Simulation summary

Co-Ag-Ru compound Co4AgRu5 (space group P4/mmm), uniaxially strained by +2% along [100] by hybrid DFT (HSE06) -> calculated energy gap 0.00 eV
In2ScAlO6 (indium scandium aluminum oxide) (space group C2/m) by DFT (r2SCAN) -> heat of formation -2.60 eV per atom
lithium iron(III) oxide (space group I4_1/amd), +−+− spin arrangement by DFT-PBEsol -> density of states N(E) averaged over approximately E_F ± 0.4 eV 0.834 states/eV per atom
La2BiAs (lanthanum bismuth arsenide) (space group P4/mmm), under 1 GPa by DFT (r2SCAN) -> unit-cell edge length a 4.528 Å, c-axis length 6.409 Å, density 7.097 g cm⁻³, average nearest-neighbour interatomic distance 3.202 Å, distance from arsenic to the closest atom in its first coordination shell 3.202 Å, longest center-to-vertex distance in the As coordination polyhedron 3.204 Å
In3Ga4P4As3 (space group R3m), (0001)-plane biaxial strain: -4.5% by DFT (r2SCAN) -> volume 22.1 Å³/atom
Cd6S4SeTe (space group Cm) by DFT-PBEsol -> heat of formation -0.57 eV per atom
FeGeO2 (space group Cm) by rev-vdW-DF2 -> volume 12.0 Å³/atom
Li3In2 (space group R-3m), -1% biaxial strain in the (0001) plane by PET-OMat-S (machine-learned potential) -> volume 18.7 Å³/atom; vs observed: unstrained Li3In2 (R-3m): volume = 19.18 Å³/atom (diffraction)
W2AgTe4 (space group P3m1) by hybrid DFT (HSE06) (remark: doubtful: it includes the strain energy of another functional's geometry) -> heat of formation 0.07 eV per atom
Au-Mg compound Au3Mg (space group I4/mmm), uniaxially strained by +1% along [001] by hybrid DFT (HSE06) -> density of states N(E) averaged over approximately E_F ± 0.2 eV 0.247 states/eV per atom, mean magnitude of the group velocity on the Fermi surface 13.83 10⁵ m/s, ΔE vs. the undeformed cell 0.280 meV atom⁻¹, uniaxial stress σ (positive in tension) 0.464 GPa
Ga7AlN4P4 (space group P3m1), [0001], [11-20] shear strain component = +2.25% by PET-OMat-S (machine-learned potential) -> ΔE vs. the undeformed cell 1.227 meV atom⁻¹, τ 1.092 GPa
Kr (space group P63/mmc), +2% uniaxial strain along [1-100] by rVV10 (remark: without LO-TO splitting) -> highest phonon wavenumber at q = 0 (without LO–TO splitting) 66 1/cm
YScIn2N4 (yttrium scandium indium nitride) (space group I-4m2), constrained to the YScGa2N4 lattice by LMBJ -> electron effective mass 0.64 m₀
CrWTiHf2N5 (space group Imm2) by DFT-PBEsol -> heat of formation -1.31 eV per atom
Mg-Cu-Ga compound Mg4CuGa (space group I422), (110)-plane biaxial strain: +1.6% by hybrid DFT (HSE06) -> density of states N(E) averaged over approximately E_F ± 0.2 eV 0.298 states/eV per atom
SnGe4SiN8 (space group I-4) by DFT-PBEsol -> electron effective mass 0.22 m₀
NbMoS4 (niobium molybdenum sulfide) (space group R3m), under 1.5 GPa by r²SCAN+rVV10 -> unit-cell edge length a 3.244 Å, c-axis length 35.64 Å, density 4.864 g cm⁻³, average nearest-neighbour interatomic distance 2.433 Å
HgSn3TeSe3 (space group Amm2) by PET-MAD-S 1.6 (machine-learned potential) (remark: without LO-TO splitting) -> highest phonon wavenumber at q = 0 (without LO–TO splitting) 157 1/cm
Mg3SnSe2Te2 (space group R3m) by PET-MAD-S 1.6 (machine-learned potential) -> minimum optical phonon frequency ω_min at the Γ point (imaginary modes negative) 50.65 1/cm
MoIr3Si5 (space group P3m1) by DFT (r2SCAN) -> bulk modulus B 212 GPa
Ti6CuP2 (titanium copper phosphide) (space group P-62m) by DFT-PBEsol -> heat of formation -0.77 eV per atom
HgCdTeSe (space group P4/mmm) by DFT-PBEsol -> volume 24.9 Å³/atom
RePdO4 (space group P21/c) by AM05 -> density of states N(E) averaged over approximately E_F ± 0.4 eV 0.461 states/eV per atom
ZnSiN2 (space group R-3m) by DFT-PBEsol (remark: without LO-TO splitting) -> highest phonon wavenumber at q = 0 (without LO–TO splitting) 1191 1/cm